First-principles data

| formula | space group | case | theory | remark | result | experiment |
|---|---|---|---|---|---|---|
| Hf3MoN4 | Cmmm | - | DFT (LDA) | - | calculated band gap 0.0 eV | - |
| CrTaS4 | P-6m2 | - | DFT (PBE) | doubtful: it includes the strain energy of another functional's geometry | formation energy -0.9 eV/atom | - |
| NbSSe | - | 2D sheet, isotropic in-plane strain of +0.5% | GFN1-xTB (tight binding) | - | density of states within about 0.2 eV of the Fermi level 1.544 states/eV per atom; energy relative to the unstrained cell 0.502 meV/atom; mean in-plane stress, positive in tension 0.356 N/m | - |
| Ba2Cu3O4Cl2 | I4/mmm | - | DFT (LDA) | - | lattice constant a 5.410 Å; density 5.005 g/cm³; mean distance to the nearest neighbour 2.256 Å; shortest distance from O to its first shell of neighbours 1.868 Å; longest distance from O to its first shell of neighbours 1.913 Å | a = 5.514, c = 13.824 Å (polycrystal, 298 K, XRD Rietveld refinement) |
| K4PCl | P-6m2 | - | DFT (PBEsol) | - | density 2.040 g/cm³; mean distance to the nearest neighbour 3.161 Å; lattice constant a 5.430 Å; mean distance from the K site to its first shell of neighbours 3.516 Å | - |
| Zn2Si | Fd-3m | - | DFT (PBEsol) | without LO-TO splitting | highest zone-center phonon 300 cm-1 | - |
| alpha-GeS | - | - | DFT (LDA) | - | calculated band gap 0.6 eV | band gap = 1.59 eV (single crystal, room-temperature absorption) |
| Cd2Hg2SeSTe2 | Pmm2 | -2.25% (010) biaxial strain | DFT (PBEsol) | - | longest distance from Se to its first shell of neighbours 2.691 Å; strain normal to the (010) plane 2.287 % | - |